When SnO2 (P42/mnm) is measured, the thermal conductivity is 98 W/(m K) (along c, 300 K). When SnO2 (rutile, P42/mnm) is measured, the thermal conductivity is 55 W/(m K) (in the basal plane). Within r2SCAN meta-GGA, SnO2 (space group Pbcn) (at 300 K) is found to have a lattice thermal conductivity along the a axis of 19 W/(m·K), a lattice thermal conductivity along the b axis of 23 W/(m·K) and a κL along c of 17 W/(m·K).